SrPbZr2O6 (I-42m), +3% uniaxial strain along [100] by SevenNet-0 (machine-learned potential) -> cell volume per atom 14.7 Å3/atom
Ga6P5As (P3m1, #156) by GFN1-xTB (tight binding) -> cell volume per atom 22.7 Å3/atom
AgH2OCl (Cmcm, #63) by MACE-MPA-0+D3(BJ) (machine-learned potential) -> cell volume per atom 13.8 Å3/atom
MoWS4 (P-6m2, #187), -2% equibiaxial strain in (0001) by GFN1-xTB (tight binding) (remark: doubtful: it relaxed to a cell whose proportions differ from the given one's by over 8%) -> cell volume per atom 16.7 Å3/atom
wurtzite InSb by PBE+D3(BJ) -> cell volume per atom 35.4 Å3/atom; vs measured: InSb (F-43m): volume 33.85 Å³/atom (diffraction)
GeSiO4 (I-4, #82), -3% equibiaxial strain in (001) by WC -> cell volume per atom 14.1 Å3/atom
Ti4C3N (Pm-3m, #221), -0.8% equibiaxial strain in (001) by GFN1-xTB (tight binding) -> cell volume per atom 9.6 Å3/atom
NbSe2 (P6_3/mmc, #194) by r²SCAN+rVV10 -> cell volume per atom 22.1 Å3/atom; vs measured: volume 21.44 Å³/atom (diffraction)
B2 NiGa (Pm-3m) by PBE -> cell volume per atom 12.4 Å3/atom; vs measured: volume 12.09 Å³/atom (diffraction)
PbSi3CGe3 (R3m, #160) by MACE-MPA-0 (machine-learned potential) (remark: doubtful: it relaxed to a cell whose proportions differ from the given one's by over 8%) -> cell volume per atom 20.2 Å3/atom
SnSi2 (C2/m, #12) by PET-OMat-S (machine-learned potential) -> cell volume per atom 24.6 Å3/atom
SrScSn2Si2 (Amm2), -1% biaxial strain in the (001) plane by PBEsol -> cell volume per atom 22.5 Å3/atom